Calculated properties

r2SCAN predicts that In$_{4}$AsPBi$_{2}$ (I$\bar{4}$, No. 82) has a highest zone-center phonon frequency of the computed cell of 292.9 cm⁻¹ and a mixing enthalpy with respect to I$\bar{4}$2d In$_{2}$AsBi and I$\bar{4}$2d In$_{2}$PBi of 0.494 meV/atom. HSE06 gives Ga5P3As2 (R3m) a calculated E$_{gap}$ of 2.06 eV. When GaAs0.4P0.6 (alloy, F-43m) is measured, the band gap is 2.1 eV (300 K). r²SCAN+rVV10 predicts that GaBr$_{2}$I (C2/m, No. 12) has a formation energy from the elements of -0.51 eV per atom. PBEsol gives PdAuAgIn (Pmmm, No. 47) a Poisson's ratio (Voigt–Reuss–Hill average) of 0.390, a longitudinal sound velocity v$_{l}$ (polycrystalline) of 3.798 km s⁻¹, a polycrystalline transverse sound velocity of 1.613 km s⁻¹ and a Debye temperature from elastic constants of 211.3 K. PBEsol gives SrLuAgSe3 (Cmcm) (on the lattice of SrLaAgSe3) (remark: without LO-TO splitting) a highest Γ-point phonon frequency of 171 cm⁻¹. MACE-MPA-0 (machine-learned potential) predicts that Ca$_{2}$ZnO$_{3}$ (P$\bar{3}$m1, No. 164) has a bulk modulus of 124 GPa. LDA gives MgNbZnNi (F$\bar{4}$3m, No. 216) a density of states N(E) averaged over approximately E$_{F}$ ± 0.2 eV of 0.637 states/eV per atom and a Fermi-surface average of v$_{F}$ of 3.180 10⁵ m/s. DD-r²SCANH predicts that LaBiO$_{2}$Se (P2$_{1}$/m, No. 11) (+3% uniaxial strain along [001], other dimensions held) has a calculated lowest direct band-gap energy E$_{dir}$ of 3.639 eV. BLYP predicts that CaCu$_{2}$Sn$_{2}$ (C2/m, No. 12) (-0.5% uniaxial strain along [001]) has a density of states N(E) averaged over approximately E$_{F}$ ± 0.2 eV of 0.424 states/eV per atom. rev-vdW-DF2 predicts that carbon disulfide (Cmce, No. 64) (remark: without LO-TO splitting) has a highest Γ-point phonon frequency of 1523 cm⁻¹. Measurements on it find a highest zone-centre phonon of 1530 cm⁻¹ (ATR infrared). HSE06 predicts that Cd$_{2}$ZnSeS$_{2}$ (Cmc2$_{1}$, No. 36) has a formation energy from the elements of -0.83 eV per atom. r2SCAN gives zinc tungstate (P2/c, No. 13) (+2% uniaxial strain along [010], other dimensions held) an energy relative to the unstrained structure of 2.744 meV/atom and an applied uniaxial stress (σ > 0 for tension) of 3.827 GPa. r2SCAN gives Pb$_{4}$SSe$_{2}$Te (R3m, No. 160) (remark: without LO-TO splitting) a highest Γ-point phonon frequency of 198 cm⁻¹. SevenNet-l3i5 (machine-learned potential) gives Co$_{2}$In$_{3}$ (P$\bar{3}$m1, No. 164) an average volume per atom of 18.2 Å³ per atom. r2SCAN predicts that HgZnCdSe$_{3}$ (Cc, No. 9) (+2% uniaxial strain along [010], other dimensions held) has a calculated E$_{gap}$ of 0.53 eV. PBEsol gives trigonal Mg2EuAs2 (P-3m1) ((0001) biaxial strain, ε = -1.5%) a lowest Γ-point phonon frequency excluding acoustic modes (imaginary reported as negative) of 106.5 cm⁻¹. r2SCAN gives LaCuSi (P6$_{3}$/mmc, No. 194) (-3% uniaxial strain along [11-20]) a cell length a of 4.197 Å, a unit cell dimension c of 8.508 Å, a density of 6.000 g/cc, a mean nearest-neighbor separation of 2.656 Å, a shortest La–X distance (X in the first shell) of 3.186 Å and a d$_{max}$ from La to its first coordination shell of 3.255 Å. In the lab, unstrained LaCuSi (P63/mmc) shows a = 4.265, c = 8.154 Å (diffraction). PET-OMat-S (machine-learned potential) gives Ta$_{6}$CN$_{5}$ (R32, No. 155) a formation energy from the elements of -1.10 eV per atom. PET-OMAD-S (machine-learned potential) gives Sc$_{3}$S (Cmcm, No. 63) a bulk modulus of 74 GPa. PBEsol gives YAgTe2 (P-421m) a highest zone-center phonon frequency of the computed cell of 176.9 cm⁻¹. r²SCAN0 predicts that 1T-HfSe2 (P-3m1) (at 1 GPa) has a calculated lowest direct band-gap energy E$_{dir}$ of 3.031 eV. Experiment gives HfSe2 (1T, P-3m1) at ambient pressure a smallest direct gap of 2.02 eV (reflectivity). r²SCAN+SOC gives Co$_{2}$PdSn$_{4}$ (R$\bar{3}$m, No. 166) an average volume per atom of 18.8 Å³ per atom. HSE06 predicts that AgLa$_{2}$Y (I$\bar{4}$m2, No. 119) (on the lattice of MgLa2Y) has a calculated E$_{gap}$ of 0.00 eV. r2SCAN gives BeZn$_{3}$S$_{4}$ (R3m, No. 160) a formation energy from the elements of -1.01 eV per atom.